| Crystal | Symmetry | System | Method | Result | experiment |
|---|---|---|---|---|---|
| rhombohedral ordered Hf0.6Zr0.4O2 | R-3m | +1.5% (10-10) biaxial strain | PBEsol | lattice constant a 3.535 Å; lattice constant c 44.29 Å; density 8.990 g/cm³; mean distance to the nearest neighbour 2.161 Å; shortest distance from O to its first shell of neighbours 2.155 Å; longest distance from O to its first shell of neighbours 2.230 Å | - |
| monoclinic Cs1 H4 Li1 O5 S1 | Cm | -3% (001) biaxial strain | PBE | lattice constant a 11.78 Å; lattice constant b 5.576 Å; lattice constant c 4.908 Å; density 2.752 g/cm³; mean distance to the nearest neighbour 1.429 Å; shortest distance from Li to its first shell of neighbours 1.940 Å | Cs1 H4 Li1 O5 S1 (Cm): a = 11.927, b = 5.67, c = 4.828 Å (diffraction structure determination, on the paper's own axes) |